NiSi2 in Fm-3m, #225 / LDA / bulk elastic modulus 165 GPa
CoNi3Se4 in P-43m, #215, biaxial ε∥ = -1%, (110) plane / PBEsol+DMFT / largest screened d-shell local moment in the paramagnetic phase 0.503 μB / maximum equal-time d-shell moment 1.572 μB / quasi-particle mass in units of the bare band mass 1.484
Y3Cu4Ge4 in Immm, -1.5% uniaxial strain along [001] / HSE06 / calculated band-gap energy 0.00 eV
CaZnCdSeO6 in R3 / r²SCAN / median energy of optical transitions 9.441 eV
H8NC3Cl in P2_1/c, #14, uniaxial strain ε = +1.2% along [010] / r²SCAN / εs 4.1
Hf3Zr3Ge2Si in P-62m, #189 / PET-OMat-S (machine-learned potential) / C44 74.33 GPa / VRH Poisson's ratio 0.302 / longitudinal wave speed cL in a polycrystal 4.691 km s⁻¹ / isotropic aggregate VS 2.500 km s⁻¹ / Debye temperature from elastic wave velocities 307.4 K
BaPd4O8 in R-3m / PBEsol / lowest zone-center optical phonon frequency (negative if imaginary) -143.8 cm⁻¹
HfFe2Al in Fm-3m, #225, uniaxial strain ε = -2% along [110] / PBEsol / magnetic moment 0.22 Bohr magnetons per atom
Tl2MnSnTe4 in I-42m, -1% biaxial strain in the (001) plane / MACE-MPA-0 (machine-learned potential) / atomic volume 33.8 A^3/atom; vs experimental value: unstrained Tl2MnSnTe4 (I-42m): volume = 31.72 Å³/atom (175 K, diffraction)
HfNi8 in I4/mmm, #139 / r²SCAN / magnetic moment 0.38 Bohr magnetons per atom
33R-SiC, biaxial ε∥ = +1.2%, (10-10) plane / PBEsol / calculated Eg^dir 2.966 eV; vs experimental value: unstrained SiC (cubic, F-43m): smallest direct gap = 6.0 eV (300 K)
V2CSb in P6_3/mmc, #194 / RPA@r²SCAN / formation energy -0.36 eV atom⁻¹
Fe4Co4PtNi in Amm2 / PBEsol+DMFT / largest screened d-shell local moment in the paramagnetic phase 2.079 μB / maximum equal-time d-shell moment 2.511 μB
Hf5In2Sn in I4/mmm / SevenNet-l3i5 (machine-learned potential) (remark: without LO-TO splitting) / highest optical phonon frequency at Γ 150 cm⁻¹
PbSi4C4Sn in Cm, #8 / rMS-RPBEl (remark: doubtful: it includes the strain energy of another functional's geometry) / formation energy 0.48 eV atom⁻¹
PbCd2ZnSe4 in P1, #1 / LC-ωPBE / calculated band-gap energy 5.94 eV
SrPb2As2 in P-3m1, #164 / PBEsol / Voigt–Reuss–Hill shear modulus 8.17 GPa / modulus of elasticity (Hill average) 22.99 GPa / C11 59.89 GPa / C12 53.12 GPa / C13 27.69 GPa / C33 47.16 GPa
LiNbFeSn in F-43m, #216 / PET-OMat-S (machine-learned potential) / atomic volume 14.6 A^3/atom
Ca2HfBiO6 in R3, #146 / MACE-MPA-0 (machine-learned potential) (remark: without LO-TO splitting) / highest optical phonon frequency at Γ 636 cm⁻¹
AgGaTe2 in Amm2, #38, -2.4% [010] uniaxial strain, lateral dimensions fixed / r²SCAN / N(E) within ~0.4 eV of EF 0.229 states/eV per atom / E(ε) − E(0) 3.410 meV/atom / uniaxial stress (tension positive) -1.482 GPa
La3In3Si in Imm2, #44 / PBEsol / lattice parameter a 4.475 Å / b 4.499 Å / lattice parameter c 19.86 Å / volumetric mass density 6.557 g/cc / mean nearest-neighbor separation 2.926 Å
Al3Cu3SeS5 in P31m, #157, lattice fixed to that of Sc3Cu3SeS5 / HISS / electron effective mass m* 0.38 m₀
CdZn3PbO6 in R3m / TPSS (remark: doubtful: it includes the strain energy of another functional's geometry) / formation energy -1.13 eV atom⁻¹
PtS in P4_2/m, #84, +2% (100) biaxial strain, out-of-plane dimension fixed / r²SCAN (remark: doubtful: two programs disagree under PBEsol) / E(ε) − E(0) 14.58 meV/atom